In experiments on Mo1 O3 (orthorhombic alpha-Mo1 O3, Pnma), the smallest direct gap is 3.2 eV (nanostructure, diffuse reflectance spectroscopy). According to HSE06 hybrid DFT, Mo1 O3 (space group P2_12_12, no. 18) has a calculated minimum direct band gap of 2.97 eV.